DFT results

We ran GGA-PBE on rhombohedral ordered Mg0.5Zn0.5O (space group #166) and found that its calculated smallest valence-to-conduction band gap at the same k-point is 2.757 eV. In experiments on Mg0.5Zn0.5O (alloy, P63mc), the band gap is 4.5 eV (film).
When tetragonal Mn5B2Si (space group #140) is calculated with LAK, the density of states within about 0.4 eV of the Fermi energy is 0.451 states/eV per atom, the spin polarisation in the vicinity of the Fermi level is 27.45 % and the maximum site-projected spin moment is 2.778 Bohr magnetons.
We ran GFN1-xTB (tight binding) on rhombohedral Ni2CoRuSi8 (space group #160) (+2.25% shear strain between [1-100] and [0001]) and found that its energy relative to the unstrained structure is 0.029 meV per atom and its shear stress is 0.442 GPa.
When tetragonal NbHfO4 (space group #141) (-0.75% biaxial strain in the (100) plane) is calculated with PET-OMAD-S (machine-learned potential), the atomic volume is 10.2 Å³/atom.
When triclinic sodium orthostannate (space group #2) is calculated with HSE06@PBE, the calculated smallest valence-to-conduction band gap at the same k-point is 3.755 eV.
When tetragonal TaSbSe5 (space group #107) is calculated with MACE-MPA-0 (machine-learned potential), the atomic volume is 47.3 Å³/atom.
We ran PET-MAD-S 1.6 (machine-learned potential) on β-tin Si (space group I41/amd) and found that its total energy with respect to the R-3 structure is 214.4 meV per atom.
We ran PET-OMat-S (machine-learned potential) on ScCuMn2S4 (space group P4/mmm) and found that its largest normal-mode wavenumber at the simulation cell's Brillouin-zone center is 351.1 1/cm.
We ran GGA-PBE on TiBi2S6 (space group Fdd2) (remark: doubtful) and found that its conduction-band effective mass is 0.80 mₑ.
We ran WC on Mn2CoNi (space group P4/mmm) and found that its magnetic moment per atom is 2.19 μB/atom.
When trigonal Y3ScO6 (space group #164) is calculated with GGA-PBE, the formation enthalpy is -3.39 eV atom⁻¹.
When trigonal Zr2Hf3S5Te5 (space group #156) (+1% biaxial strain in the (0001) plane) is calculated with r2SCAN+D3(BJ), the atomic volume is 26.8 Å³/atom.
When cubic barium chloride (+0.5% uniaxial strain along [001]) is calculated with GGA-PBEsol, the total (electronic + ionic) dielectric constant is 7.5. Experiment gives unstrained BaCl2 (Pnma) a static permittivity of 11.4 (293 K, anhydrous).
When monoclinic Ga3In2AlN6 (space group #8) (+1.5% uniaxial strain along [100], other dimensions held) is calculated with GGA-PBE, the hole conductivity effective mass (directional harmonic mean) is 0.320 mₑ, the energy relative to the unstrained structure is 2.280 meV per atom and the longitudinal stress in uniaxial tension (+) or compression (−) is 3.929 GPa.
When monoclinic Ge11Si (space group #8) (+1% biaxial strain in the (010) plane) is calculated with GFN1-xTB (tight binding), the atomic volume is 24.5 Å³/atom.
We ran PBE+D3(BJ) on trigonal AlGaSeS (space group #156) and found that its bulk modulus B_0 is 33 GPa.